DFT-PBEsol predicts that Ti2InC (P63/mmc) has an intrinsic resistivity at 300 K of 11.5 μΩ·cm. Experiment gives it a resistivity of 20 μΩ cm (polycrystal, 295 K).